Calculated properties

Q: What does r²SCAN give for zinc replacing boron in hexagonal RbMgBO3 (space group P63/mmc) (1 out of 6)?
A: The cell parameter a is 5.437 angstrom, the c is 5.708 angstrom, the average of the 3 shortest interatomic distances from the doping site is 1.843 angstrom and the relative variation of the volume per atom is 4.893 %.

Task: estimate the PBEsol result for the point defect Zn$_{\mathrm{In}}$ (4-fold site) in tetragonal In1 Te1 (space group I4/mcm, #140) (25% Zn).
Answer: cell parameter a 7.958 angstrom, c 7.010 angstrom, average of the 4 shortest interatomic distances from the doping site 2.686 angstrom and relative variation of the volume per atom -8.705 %

Q: What does PBEsol give for the point defect Ge$_{\mathrm{Bi}}$ in tetragonal Bi2 Br1 Nd1 O4 (space group P4/mmm, #123) (1 in 8)?
A: The cell parameter a is 3.882 angstrom, the c is 9.080 angstrom, the average of the 4 shortest interatomic distances from the doping site is 2.128 angstrom and the relative variation of the volume per atom is -1.939 %.

Task: estimate the PBE+D3(BJ) result for monoclinic S4 Sn1 Ti1 (space group P2/m, #10).
Answer: cell parameter a 5.570 angstrom, b lattice parameter 3.521 angstrom and c 6.246 angstrom

Q: What does PBE give for a (001) film of ZrGeO4 (about 11 Å thick)?
A: The cell parameter a is 4.913 angstrom, the b lattice parameter is 4.913 angstrom, the average distance from each atom to its closest neighbor is 1.857 angstrom and the z$_{max}$ − z$_{min}$ of the atomic positions is 9.825 angstrom.

Q: What does PBE give for the point defect Se$_{\mathrm{Sb}}$ (site 1 of 2) in monoclinic As2 In3 Sb1 (space group Pm, #6) (1 in 4)?
A: The cell parameter a is 7.789 angstrom, the b lattice parameter is 4.474 angstrom, the c is 10.93 angstrom, the average of the 4 shortest interatomic distances from the doping site is 2.814 angstrom and the relative variation of the volume per atom is -0.246 %.

Q: What does PBE give for the point defect C$_{\mathrm{N}}$ (next to 5 Hf and 1 Zr) in tetragonal Hf3 N4 Zr1 (space group I4/mmm, #139) (12.5% C)?
A: The cell parameter a is 4.564 angstrom, the c is 9.137 angstrom, the average of the 6 shortest interatomic distances from the doping site is 2.259 angstrom and the relative variation of the volume per atom is 1.014 %.

Task: estimate the LDA result for monoclinic Si4 Ti3 Zr1 (space group Pm, #6).
Answer: cell parameter a 5.026 angstrom, b lattice parameter 3.635 angstrom and c 6.557 angstrom

Task: estimate the PBEsol result for Li4NH (space group I41/a).
Answer: cell parameter a 4.811 angstrom, c 9.819 angstrom, mass density 1.250 g cm⁻³, average distance from each atom to its closest neighbor 1.925 angstrom and N–neighbour distance averaged over the 8 closest atoms 2.034 angstrom
Experimentally, Li4NH (I41/a) has a = 4.877, c = 9.877 Å (293 K, diffraction).

Q: What does PBE give for orthorhombic Al1 As2 Ga2 N1 (space group Imm2, #44)?
A: The cell parameter a is 3.736 angstrom, the b lattice parameter is 3.829 angstrom and the c is 15.70 angstrom.

Q: What does PBE give for sulvanite Cu$_{3}$TaS$_{4}$?
A: The cell parameter a is 5.555 angstrom.
In experiments on it, a = 5.519 Å (powder, X-ray diffraction).

Q: What does PBE give for the point defect O$_{\mathrm{N}}$ (next to 1 C) in orthorhombic Br1 C1 N3 Y2 (space group Cmmm, #65) (16.7% O)?
A: The cell parameter a is 9.381 angstrom, the b lattice parameter is 13.61 angstrom, the c is 3.742 angstrom, the mean separation between the doped site and its nearest neighbour (NN) is 1.216 angstrom and the relative variation of the volume per atom is 4.415 %.

Q: What does PBE give for tetragonal F4 Mg1 Zn1 (space group P-42$_{1}$m, #113)?
A: The cell parameter a is 4.743 angstrom, the c is 6.272 angstrom, the mass density is 3.899 g cm⁻³, the average distance from each atom to its closest neighbor is 2.023 angstrom and the F–neighbour distance averaged over the 3 closest atoms is 2.045 angstrom.

Task: estimate the r2SCAN+D3(BJ) result for the point defect Si$_{\mathrm{Ga}}$ in trigonal Ga1 In3 S1 Se3 (space group P3m1, #156) (1 in 4).
Answer: cell parameter a 3.927 angstrom, c 16.51 angstrom, average of the 4 shortest interatomic distances from the doping site 2.439 angstrom and relative variation of the volume per atom 0.010 %

Q: What does r²SCAN give for the point defect C$_{\mathrm{N}}$ (next to 2 Mo and 4 Nb) in orthorhombic Mo1 N2 Nb1 (space group Pmm2, #25) (6.25% C)?
A: The cell parameter a is 2.850 angstrom, the b lattice parameter is 2.914 angstrom, the c is 5.043 angstrom, the average of the 6 shortest interatomic distances from the doping site is 2.207 angstrom and the relative variation of the volume per atom is 0.205 %.

Q: What does PBE give for the point defect In$_{\mathrm{Pb}}$ (site 2 of 4) in orthorhombic Pb3 S2 Se1 (space group Cmmm, #65) (8.33% In)?
A: The cell parameter a is 6.098 angstrom, the b lattice parameter is 18.20 angstrom, the c is 6.036 angstrom, the average of the 6 shortest interatomic distances from the doping site is 2.978 angstrom and the relative variation of the volume per atom is -0.704 %.